How well do first-principles methods describe CeNiGa (P-62m)?

Lattice constant a: calculated: r2SCAN meta-GGA 6.841 Å; DFT-LDA 6.677 Å | expt.: 6.951 Å
Lattice constant c: calculated: r2SCAN meta-GGA 3.977 Å; DFT-LDA 3.947 Å | expt.: 3.979 Å